crystal  symmetry  functional  electronic density of states near the Fermi level (within about 0.4 eV) [states/eV per atom]  largest atomic spin magnetic moment [μB]  experimental value
MnB2  P6/mmm  DFT-r2SCAN  0.137  2.796  ordered moment 2.6 μB (powder, for Mn, neutron diffraction)